Benchmark for L12 LaPb3 (Pm-3m)

Volume
- calculated, PBEsol: 28.98 Å³/atom
- calculated, r2SCAN: 30.28 Å³/atom
- calculated, RPBE: 31.81 Å³/atom
- calculated, rSCAN: 30.23 Å³/atom
- calculated, LDA: 28.14 Å³/atom
- calculated, PET-MAD-S 1.6 (machine-learned potential): 30.3 Å³/atom
- calculated, PBE+D3: 29.56 Å³/atom
- calculated, BEEF-vdW: 31.7 Å³/atom
- calculated, revPBE: 32.43 Å³/atom
- calculated, PET-OMat-S (machine-learned potential): 30.92 Å³/atom
- calculated, AM05: 29.78 Å³/atom
- calculated, PBE+D3(BJ): 29.28 Å³/atom
- calculated, PET-OMAD-S (machine-learned potential): 29.5 Å³/atom
- calculated, PBE: 30.84 Å³/atom
- measured: 29.52 Å³/atom (diffraction)
- measured: 30.16 Å³/atom (diffraction)

Formation energy
- calculated, LDA: -0.535 eV/atom
- calculated, PBEsol: -0.503 eV/atom
- calculated, BEEF-vdW: -0.411 eV/atom
- calculated, rev-vdW-DF2: -0.437 eV/atom
- calculated, PBE+D3(BJ): -0.503 eV/atom
- calculated, PET-OMAD-S (machine-learned potential): -0.372 eV/atom
- calculated, PBE: -0.448 eV/atom
- calculated, the RPA on formation and cohesion (on PBEsol's orbitals): -0.49 eV/atom
- calculated, PET-OMat-S (machine-learned potential): -0.443 eV/atom
- calculated, SevenNet-0 (machine-learned potential): -0.447 eV/atom
- calculated, revPBE: -0.408 eV/atom
- calculated, r2SCAN: -0.549 eV/atom
- calculated, MACE-MPA-0 (machine-learned potential): -0.453 eV/atom
- calculated, rSCAN: -0.543 eV/atom
- measured: -229.3 kJ/mol, or -0.5941 eV/atom (formation enthalpy, 300 K, direct isoperibol calorimetry)

Band gap
- calculated, revPBE: 0.00 eV
- calculated, rSCAN: 0.00 eV
- calculated, PBE+D3: 0.00 eV
- calculated, r2SCAN+D3(BJ): 0.00 eV
- calculated, r2SCAN+SOC: 0.00 eV
- calculated, vdW-DF: 0.00 eV
- calculated, r2SCAN: 0.00 eV
- calculated, PBEsol: 0.00 eV
- calculated, PBE: 0.00 eV
- calculated, PBE+D3(BJ): 0.00 eV
- calculated, BEEF-vdW: 0.00 eV
- calculated, LDA: 0.00 eV
- calculated, HSE06: 0.00 eV
- calculated, RPBE: 0.00 eV
- measured: 0 eV (Cu3Au type, a metal, no gap)

Lattice constant a
- calculated, r2SCAN: 4.948 Å
- calculated, PBE: 4.978 Å
- measured: 4.903 Å (ordered Cu3Au type)
- measured: 4.89 Å (L1_2)

Thermal expansion at 300 K
- calculated, PBEsol: 17.39 10⁻⁶/K
- calculated, PET-OMAD-S (machine-learned potential): 25.49 10⁻⁶/K
- calculated, r2SCAN: 19.24 10⁻⁶/K
- measured: 17.7 10⁻⁶/K (298 K, thermal expansion measured between 77 and 900 K)

Superconducting temperature
- calculated, PBEsol + spin-orbit coupling, by Allen and Dynes formula: 3.7 K
- calculated, r2SCAN: 3.7 K
- calculated, PBEsol + spin-orbit coupling: 3.4 K
- calculated, r2SCAN, by McMillan's formula: 3.8 K
- calculated, PBEsol + spin-orbit coupling, by McMillan's formula: 3.5 K
- calculated, r2SCAN, by Allen and Dynes formula: 4 K
- measured: 4.05 K (Cu3Au type)
- measured: 4.1 K (AuCu3 type)
- measured: 4.18 K